Calculated properties

Crystal	Symmetry	System	Functional	Result	measured
Co2NiSi6	C2/c	-	vdW-DF-cx	density of states within about 0.4 eV of the Fermi level 0.234 states/eV per atom	-
h-BN	-	-2% (0001) biaxial strain	GW (G0W0 from PBE)	calculated smallest direct gap 5.358 eV	BN (hexagonal (h-BN), P63/mmc): smallest direct gap 6.4 eV (film, 300 K, photocurrent spectroscopy)
O6SnSr2Ta	P4/mmm, tetragonal	-	DFT (PBE)	volume 14.3 Å³/atom	-
TiRuO4	P-421m	+0.5% biaxial strain in the (100) plane	DFT (PBEsol)	density of states within about 0.4 eV of the Fermi level 0.499 states/eV per atom; energy relative to the unstrained cell 0.343 meV/atom; mean in-plane stress, positive in tension 1.135 GPa	-
Ca2LaLiO12Ti4	I4/mmm, tetragonal	at 8 GPa	DFT-LDA	change in volume -3.553 %	-
SbI3	P63	-	PET-OMat-S+D3(BJ) (machine-learned potential)	volume 40.6 Å³/atom	SbI3 (R-3): volume 42.20 Å³/atom (diffraction)
ordered Sc0.6In0.4N	C2/m, monoclinic	uniaxial [001] strain of +0.5%	DFT (PBE)	calculated smallest direct gap 1.390 eV	-
K2O	Fm-3m	-	DFT-LDA	volume 19.7 Å³/atom	volume 22.22 Å³/atom (diffraction)
TiW4	C2/m, monoclinic	-	EAM (force field)	shear modulus (Hill average) 124.3 GPa; Young's modulus (Hill average) 318.1 GPa; Poisson's ratio (Hill average) 0.280; longitudinal speed of sound in a polycrystal 5.037 km/s; transverse speed of sound in a polycrystal 2.786 km/s; elastic Debye temperature 364.9 K	-
CaC2-III	C2/m	-	DFT (PBEsol)	static dielectric constant 9.2	-
HfN3NbTi	P3m1, trigonal	-2.4% biaxial (0001) strain at constant perpendicular cell length	r2SCAN meta-GGA	density of states within about 0.2 eV of the Fermi level 0.380 states/eV per atom	-
CMoNTi	P3m1, trigonal	fixed ZrMoCN cell	r2SCAN meta-GGA	density of states within about 0.2 eV of the Fermi level 0.542 states/eV per atom; mean Fermi velocity 2.739 10⁵ m/s	-
arsenopyrite-type RuSSb	-	uniaxial [010] strain of -0.75%	DFT (PBEsol)	longest distance from Ru to its first shell of neighbours 2.777 Å; mean transverse strain 0.170 %	-
CN2Nb2Ta	P3m1, trigonal	-	DFT (PBEsol)	density 10.39 g/cm³; mean distance to the nearest neighbour 2.213 Å; lattice constant a 2.963 Å; lattice constant c 8.552 Å; mean distance from the Ta site to its 6 nearest neighbours 2.234 Å	-
BiSb3Se2Te4	-	freestanding sheet	TPSS	ionization potential 5.07 eV	-
CoNiRuSi6	P3m1, trigonal	+1.5% biaxial (0001) strain at constant perpendicular cell length	DFT-LDA	mean distance to the nearest neighbour 2.321 Å; shortest distance from Ru to its first shell of neighbours 2.381 Å; longest distance from Ru to its first shell of neighbours 2.486 Å	-